Simulation summary

RuCoSi4 (P4/mmm, no. 123) | DFT-PBE | unit cell dimension a 3.739 angstrom | unit cell dimension c 5.967 angstrom | ρ 5.420 g/cm3 | average nearest-neighbor distance 2.336 angstrom | minimum first-shell distance around Ru 2.481 angstrom | maximum distance from Ru to its first-shell neighbors 2.481 angstrom
Na2Mn2AsSb (P4mm, no. 99), -2.25% biaxial strain in the (001) plane | DFT (LDA) | largest local magnetic moment (spin contribution) 3.802 μ_B
Hf3S5Se, sheet | DFT-PBEsol | effective mass of electrons 0.38 m₀
PbBi6Te10 (R-3m, no. 166) | DFT (LDA) | volume per atom 33.3 Å3/atom; vs experiment: volume 33.75 Å³/atom (diffraction)
proustite (Ag3AsS3), -3.6% biaxial strain in the (0001) plane, other dimensions held | HSE06@PBE | calculated energy gap 1.52 eV; vs experiment: unstrained Ag3AsS3 (R3c): band gap 2.0 eV (approximate)
MnFe2Pd3 (P2/m, no. 10) | DFT (LDA) | calculated energy gap 0.00 eV
cubic In2Ge2O7 | RPBE | calculated minimum direct band gap 1.057 eV; vs experiment: In2Ge2O7 (C2/m): band gap 4.43 eV
AlIn2GaN4 (Cm), +2.25% shear strain between [010] and [100] | TPSS | orientationally averaged effective hole mass (harmonic average) 0.231 m₀
beta-NiZn (Pm-3m), -1.2% uniaxial strain along [001] | MACE-MPA-0 (machine-learned potential) (remark: without LO-TO splitting) | ω_max(Γ) 216 cm^-1
SrHfP2 (R-3m), at 0.5 GPa | SevenNet-l3i5 (machine-learned potential) | min. optical phonon freq. at Γ (imag. as negative) 80.36 cm^-1
Li2NbBiSe6 (R-3, no. 148), at 6 GPa | DFT-PBEsol | density of states N(E) averaged over approximately EF ± 0.2 eV 0.467 states/eV per atom
Ti2Mo2SeTe7 (P3m1), -0.8% biaxial strain in the (0001) plane | rev-vdW-DF2 | perpendicular strain ε⊥ along the (0001) normal 0.850 %
Heusler TaRu2Al (Fm-3m, no. 225), at 15 GPa | DFT-PBE | min. optical phonon freq. at Γ (imag. as negative) 191.9 cm^-1
PtCoNi6 (R-3m) | DFT-PBEsol | E_form 0.09 eV per atom
AgGeN (P63mc, no. 186) | DFT-PBE (remark: doubtful) | density of states N(E) averaged over approximately EF ± 0.2 eV 0.046 states/eV per atom
BScN2 (P-4m2) | DFT-PBE (remark: doubtful: the cell is unstable against strain in DFT) | c11 320.8 GPa | c12 94.16 GPa | c13 138.0 GPa | c33 416.7 GPa | c44 -148.9 GPa